{"compound": "rocksalt CdO", "system": "(111) biaxial strain, ε = -1.5%", "method": "GGA-PBEsol", "remark": "doubtful", "density of states within about 0.2 eV of the Fermi level [states/eV per atom]": 0.042}
{"compound": "PtO₂", "space_group": "P4₂/mnm", "system": "with the lattice vectors of SnO₂", "method": "r²SCAN", "density of states within about 0.2 eV of the Fermi level [states/eV per atom]": 0.523}
{"compound": "HfWTiC₃", "space_group": "P3m1", "method": "GGA-PBEsol", "elastic constant C33 [GPa]": 535.4, "elastic constant C44 [GPa]": 233.7, "Drude plasma energy (mean over directions) [eV]": 4.326, "Drude plasma energy (in the basal plane) [eV]": 4.365, "Drude plasma energy (along c) [eV]": 4.245, "resistivity times mean free path, ρλ (mean over directions) [10⁻¹⁶ Ω m²]": 14.59}
{"compound": "ScAuGe", "space_group": "P6₃mc", "system": "(0001) biaxial strain, ε = +1%", "method": "GGA-PBEsol", "remark": "doubtful", "phonon-limited resistivity at 300 K [μΩ cm]": 60.3, "observed": "unstrained ScAuGe (P63mc): resistivity 60 μΩ cm (polycrystal, 300 K)"}
{"compound": "Sn₂O", "space_group": "P3̄m1", "method": "CHGNet 0.3.0 (machine-learned potential)", "volume [Å³/atom]": 21.2}
{"compound": "hexagonal close-packed Mg", "method": "GGA-PBEsol", "remark": "without LO-TO splitting", "highest zone-center phonon frequency [cm-1]": 252, "observed": "highest zone-centre phonon 7.23 THz, or 241 cm⁻¹ (hcp, 290 K, Γ3+ mode, from force-constant fit to measured phonon data)"}
{"compound": "2H-SiC", "space_group": "P6₃mc", "system": "+4.5% biaxial strain in (101̄0), no Poisson relaxation", "method": "GGA-PBE", "energy relative to the unstrained cell [meV/atom]": 66.88, "mean in-plane stress, positive in tension [GPa]": 20.89}
{"compound": "BeSO4", "space_group": "I-4", "method": "GGA-PBEsol", "bulk modulus [GPa]": 32}
{"compound": "antiperovskite Rb₃AuO", "method": "GGA-PBEsol", "remark": "without LO-TO splitting", "highest zone-center phonon frequency [cm-1]": 182}
{"compound": "Cd4Se3S", "space_group": "Cm", "method": "PET-OMAD-S (machine-learned potential)", "bulk modulus [GPa]": 53}
{"compound": "HfSnS₄", "space_group": "I4̄", "method": "PET-OMAD-S (machine-learned potential)", "volume [Å³/atom]": 28.0}
{"compound": "NaNCO", "space_group": "R3m", "system": "under 7.5 GPa pressure", "method": "r²SCAN", "hole mass (harmonic mean over directions) [m_e]": 1.874}
{"compound": "cubic Nb₃Sn", "system": "(001) biaxial strain, ε = +1.5%", "method": "r²SCAN", "volume [Å³/atom]": 18.9, "observed": "unstrained Nb3Sn (Pm-3n): volume 18.33 Å³/atom (diffraction)"}
{"compound": "fcc Au", "system": "under 6 GPa pressure", "method": "GGA-PBE", "bulk modulus [GPa]": 175, "observed": "Au (fcc, Fm-3m) at ambient pressure: bulk modulus 173 GPa"}
{"compound": "SiGe", "space_group": "P-3m1", "system": "+3% biaxial strain in the (0001) plane, other dimensions held", "method": "r²SCAN", "mean distance to the nearest neighbour [Å]": 2.435, "shortest distance from Si to its first shell of neighbours [Å]": 2.435, "longest distance from Si to its first shell of neighbours [Å]": 2.437}
{"compound": "HfZrCO", "space_group": "P4/mmm", "method": "SevenNet-0 (machine-learned potential)", "shear modulus (Hill average) [GPa]": 106.6, "Young's modulus (Hill average) [GPa]": 282.3, "elastic constant C11 [GPa]": 404.4, "elastic constant C12 [GPa]": 235.0, "elastic constant C13 [GPa]": 147.7, "elastic constant C33 [GPa]": 543.7}
{"compound": "AlBP₂", "space_group": "P3m1", "method": "GGA-PBEsol", "remark": "without LO-TO splitting", "highest zone-center phonon frequency [cm-1]": 695}
{"compound": "CdZn2Te3", "space_group": "I-4m2", "method": "vdW-DF-C09", "formation energy [eV/atom]": -0.26}
{"compound": "tetragonal PbTiO₃", "system": "-3% biaxial strain in (001), no Poisson relaxation", "method": "LAK", "remark": "doubtful: it relaxed to a cell whose proportions differ from the given one's by over 8%", "computed band gap [eV]": 2.29}
{"compound": "ZnGeN₂", "space_group": "R3̄m", "method": "PBEsol+D3", "formation energy [eV/atom]": -0.03}
{"compound": "B2 CoAl", "system": "under 9 GPa pressure", "method": "DFT-LDA", "volume [Å³/atom]": 10.4}
{"compound": "D022 TaNi₃", "space_group": "I4/mmm", "method": "r²SCAN", "elastic constant C13 [GPa]": 184.3, "elastic constant C33 [GPa]": 355.6, "elastic constant C44 [GPa]": 133.4, "Drude plasma energy (mean over directions) [eV]": 4.334, "Drude plasma energy (in the basal plane) [eV]": 4.477, "Drude plasma energy (along c) [eV]": 4.033}
{"compound": "NaCl-type CaS", "system": "(111) biaxial strain, ε = +1.6%", "method": "DFT-LDA", "energy relative to the unstrained cell [meV/atom]": 4.093, "mean in-plane stress, positive in tension [GPa]": 1.917}
{"compound": "NiAl2", "space_group": "P-3m1", "method": "GGA-PBEsol", "volume [Å³/atom]": 13.5}
{"compound": "CuPt-ordered InAlP2", "space_group": "R3m", "method": "TPSS", "mean electron effective mass [m_e]": 0.32}
{"compound": "MoCo₂Ag", "space_group": "P4/mmm", "method": "GGA-PBEsol", "density [g/cm³]": 10.47, "mean distance to the nearest neighbour [Å]": 2.572, "lattice constant a [Å]": 3.902, "lattice constant c [Å]": 3.352, "mean distance from the Mo site to its 12 nearest neighbours [Å]": 2.634}
{"compound": "AlAg", "space_group": "R3̄m", "method": "GGA-PBEsol", "density [g/cm³]": 6.909, "mean distance to the nearest neighbour [Å]": 2.768, "lattice constant a [Å]": 2.920, "lattice constant c [Å]": 13.17, "mean distance from the Ag site to its 12 nearest neighbours [Å]": 2.844}
{"compound": "Si₂GeSn", "space_group": "Pmm2", "system": "(001) biaxial strain, ε = +1.5%", "method": "PET-OMAD-S (machine-learned potential)", "lowest optical phonon at the zone centre (negative if imaginary) [cm⁻¹]": 73.09}
{"compound": "HfSiC₂", "space_group": "R3m", "system": "(0001) biaxial strain, ε = +2.4%", "method": "GGA-PBE", "remark": "doubtful", "mean electron effective mass [m_e]": 0.51}
{"compound": "LaRuGa", "space_group": "P4/nmm", "system": "on the lattice of LaRuSi", "method": "GGA-PBEsol", "density of states within about 0.2 eV of the Fermi level [states/eV per atom]": 0.865, "Drude plasma energy (mean over directions) [eV]": 3.434, "Drude plasma energy (in the basal plane) [eV]": 3.498, "Drude plasma energy (along c) [eV]": 3.302, "resistivity times mean free path, ρλ (mean over directions) [10⁻¹⁶ Ω m²]": 14.45, "resistivity times mean free path, ρλ (in the basal plane) [10⁻¹⁶ Ω m²]": 13.67}
{"compound": "YScIn2N4", "space_group": "I-4m2", "method": "GGA-PBEsol", "bulk modulus [GPa]": 179}
{"compound": "antifluorite Na₂S", "system": "(110) biaxial strain, ε = +1.5%", "method": "DFT-LDA", "volume [Å³/atom]": 22.3, "observed": "unstrained Na2S (Fm-3m): volume 23.39 Å³/atom (diffraction)"}